{"formula": "Ir7Rh", "sg": "Fm-3m", "xc": "HSE12s+SOC", "calculated band gap E_g [eV]": 0.00}
{"formula": "orthorhombic CaCO3", "sg": "Imm2", "xc": "HSE06", "calculated direct band gap [eV]": 7.021}
{"formula": "trigonal Pb2CdSe2Te", "sg": "P-3m1", "xc": "r²SCAN-L", "remark": "doubtful", "average electron effective mass [m_e]": 0.24}
{"formula": "orthorhombic ReMoB2", "sg": "Amm2", "xc": "SOGGA11", "E_form [eV/atom]": -0.22}
{"formula": "Ti2Si", "sg": "I4/mcm", "xc": "optB86b-vdW", "density of electronic states g(E) within roughly 0.2 eV on either side of the Fermi level [states/eV per atom]": 0.523}
{"formula": "monoclinic MoP2", "sg": "C2/m", "xc": "PET-OMAD-S (machine-learned potential)", "volume per atom [A^3/atom]": 14.3}
{"formula": "WMoRu2", "sg": "P4/mmm", "xc": "SOGGA", "elastic constant C13 [GPa]": 269.2, "elastic constant C33 [GPa]": 452.3, "elastic constant C44 [GPa]": 167.8, "Hill-averaged Poisson ratio": 0.318, "polycrystalline P-wave velocity [km/s]": 6.024, "transverse wave speed c_T in a polycrystalline solid [km/s]": 3.115}
{"formula": "tetragonal YTa2Ge2", "sg": "I4/mmm", "xc": "mBEEF", "calculated band gap E_g [eV]": 0.00}
{"formula": "rhombohedral Ca3SiO5", "sg": "R3m", "case": "+1% [0001] uniaxial strain, lateral dimensions fixed", "xc": "optB88-vdW", "calculated direct band gap [eV]": 3.424}
{"formula": "Rb2YGaBr6", "sg": "R-3", "xc": "LDA", "calculated direct band gap [eV]": 2.704}
{"formula": "2H-YCuO2", "case": "+1.6% [0001] uniaxial strain, lateral dimensions fixed", "xc": "DD-RSH-CAM", "calculated direct band gap [eV]": 5.247}
{"formula": "MgCd5Se4Te2", "sg": "P3m1", "xc": "PBEsol", "remark": "without LO-TO splitting", "highest optical phonon frequency at Γ [cm^-1]": 257}
{"formula": "cubic Sr2ZrPdO6", "sg": "Fm-3m", "xc": "LDA", "remark": "doubtful", "hole effective mass (harmonic mean over directions) [m_e]": 1.905}
{"formula": "trigonal RhAg", "sg": "P-3m1", "case": "in the unit cell of RhPd", "xc": "HSE06", "density of electronic states g(E) within roughly 0.2 eV on either side of the Fermi level [states/eV per atom]": 0.585, "Fermi velocity averaged over the Fermi surface [10⁵ m/s]": 5.769}
{"formula": "tetragonal Au2ZnGeSe4", "sg": "I-42m", "xc": "PET-OMat-S (machine-learned potential)", "E_form [eV/atom]": -0.20}
{"formula": "monoclinic MgCd2Cl6", "sg": "C2/m", "xc": "PET-OMat-S+D3(BJ) (machine-learned potential)", "E_form [eV/atom]": -1.61}
{"formula": "tetragonal MgCd4Te5", "sg": "I-4", "xc": "PET-OMat-S (machine-learned potential)", "volume per atom [A^3/atom]": 36.0}
{"formula": "GaVO4", "sg": "Cmcm", "xc": "LDA", "E_form [eV/atom]": -2.43}
{"formula": "cubic Cs2RbPF6", "sg": "Fm-3m", "xc": "r2SCAN", "hole effective mass (harmonic mean over directions) [m_e]": 1.761}
{"formula": "monoclinic Ca2CN2Cl2", "sg": "C2/m", "xc": "N12", "transverse wave speed c_T in a polycrystalline solid [km/s]": 3.096, "Debye temperature Θ_D from the average sound velocity [K]": 393.9}
{"formula": "tetragonal AgPN2", "sg": "I-42d", "xc": "GAM", "elastic constant C13 [GPa]": 136.6, "elastic constant C33 [GPa]": 242.2, "elastic constant C44 [GPa]": 115.8, "Hill-averaged Poisson ratio": 0.280, "polycrystalline P-wave velocity [km/s]": 6.878, "transverse wave speed c_T in a polycrystalline solid [km/s]": 3.800}
{"formula": "monoclinic WO2", "sg": "P21/c", "xc": "HSE06", "remark": "doubtful", "calculated band gap E_g [eV]": 0.49}
{"formula": "trigonal In6As5N", "sg": "P31m", "case": "under biaxial strain of -0.5% in the (10-10) plane", "xc": "r2SCAN", "volume per atom [A^3/atom]": 25.7}
{"formula": "wurtzite InP", "sg": "P63mc", "case": "-2.4% biaxial strain in the (11-20) plane", "xc": "CHGNet 0.3.0 (machine-learned potential)", "volume per atom [A^3/atom]": 26.0, "observed": "unstrained InP (F-43m): volume 25.03 Å³/atom (diffraction)"}
{"formula": "rhombohedral KCu4P3", "sg": "R-3m", "xc": "TPSS", "density of electronic states g(E) within roughly 0.2 eV on either side of the Fermi level [states/eV per atom]": 0.452}
{"formula": "Nb2W2C3", "sg": "Imm2", "xc": "MS1", "remark": "doubtful: it includes the strain energy of another functional's geometry", "E_form [eV/atom]": -0.14}
{"formula": "cubic CoRh2In", "sg": "Fm-3m", "xc": "HSE06", "E_form [eV/atom]": -0.51}
{"formula": "monoclinic Pb7S2Se2Te3", "sg": "C2/m", "xc": "PBEsol", "frequency of the lowest Γ-point optical mode (negative values denote imaginary frequencies) [cm^-1]": 15.76}
{"formula": "monoclinic BiSBr", "sg": "P21/m", "case": "under biaxial strain of -1.6% in the (100) plane", "xc": "r²SCAN+D3(BJ)", "frequency of the lowest Γ-point optical mode (negative values denote imaginary frequencies) [cm^-1]": 40.10}
{"formula": "GeTiS2Se2", "sg": "P3m1", "xc": "r²SCAN+rVV10", "crystallographic density D_x [g/cm3]": 4.479, "⟨d_NN⟩ [Å]": 2.463, "unit-cell parameter a [Å]": 3.492, "c lattice constant [Å]": 24.06, "average distance from the Ge site to its 6 nearest neighbors [Å]": 2.477}
{"formula": "trigonal In4P2AsSb", "sg": "P3m1", "case": "under biaxial strain of -2% in the (0001) plane", "xc": "r2SCAN", "frequency of the lowest Γ-point optical mode (negative values denote imaginary frequencies) [cm^-1]": 30.55}
{"formula": "monoclinic Na2ScPS4", "sg": "P2/m", "xc": "PBEsol", "E_form [eV/atom]": -1.14}